Simulation summary

At the r2SCAN+rVV10 level, C24H38N2O4 [#2] shows an average volume per atom of 8.2 Å^3/atom.

According to r2SCAN+rVV10, Ba6AsTe2I3 [#12] has an average volume per atom of 41.8 Å^3/atom.

At the DFT (r2SCAN) level, TiRhPtIn [#119] shows an average volume per atom of 15.8 Å^3/atom.

At the DFT (r2SCAN) level, Cr5Al [Cmmm] shows an average volume per atom of 13.3 Å^3/atom.

According to DFT (r2SCAN), AgAuZn2 [#123] has an average volume per atom of 15.6 Å^3/atom. As measured, AgAuZn2 (Fm-3m) has a volume of 15.60 Å³/atom (diffraction).

According to DFT (r2SCAN), Eu3ReO6(BO3) [#173] has an average volume per atom of 12.8 Å^3/atom.

According to DFT (r2SCAN), RhAuAl2 [#38] has an average volume per atom of 15.3 Å^3/atom.

At the r2SCAN+rVV10 level, Na2PdBr5 [Cmcm] shows an average volume per atom of 28.9 Å^3/atom.

At the DFT (r2SCAN) level, ThNi2 [P6/mmm] shows an average volume per atom of 18.1 Å^3/atom. Measurements on ThNi2 (P6/mmm) find a volume of 17.47 Å³/atom (diffraction).

According to DFT (r2SCAN), Ti3GaC [Cmcm] has an average volume per atom of 14.1 Å^3/atom.

According to DFT (r2SCAN), TlNd(SeO4)2 [#12] has an average volume per atom of 19.0 Å^3/atom.

At the DFT (r2SCAN) level, PbPaWO6 [#163] shows an average volume per atom of 15.7 Å^3/atom.

According to r2SCAN+U, Co3Rh4O12 [Im-3] has an average volume per atom of 10.4 Å^3/atom.

According to r2SCAN+rVV10, CsAgThTe3 [Cmcm] has an average volume per atom of 36.8 Å^3/atom.

At the DFT (r2SCAN) level, Pd8SnGe2 [Immm] shows an average volume per atom of 15.6 Å^3/atom.

According to DFT (r2SCAN), V2Ru3 [#139] has an average volume per atom of 13.6 Å^3/atom.

At the DFT (r2SCAN) level, Ba2Ag5Al5 [#38] shows an average volume per atom of 22.1 Å^3/atom.

According to DFT (r2SCAN), Ca2La3Ni2 [#12] has an average volume per atom of 29.9 Å^3/atom.

According to DFT (r2SCAN), KLi3U4S12 [#204] has an average volume per atom of 23.8 Å^3/atom.

According to DFT (r2SCAN), CoAl3 [#62] has an average volume per atom of 14.0 Å^3/atom.

At the DFT (r2SCAN) level, MgPd5Zn4 [#123] shows an average volume per atom of 14.3 Å^3/atom.

At the DFT (r2SCAN) level, V8AlGe2 [#12] shows an average volume per atom of 13.8 Å^3/atom.

According to DFT (r2SCAN), Ba2AgZn2 [Amm2] has an average volume per atom of 31.0 Å^3/atom.

According to DFT (r2SCAN), Ac3RuO6(BO3) [#173] has an average volume per atom of 14.7 Å^3/atom.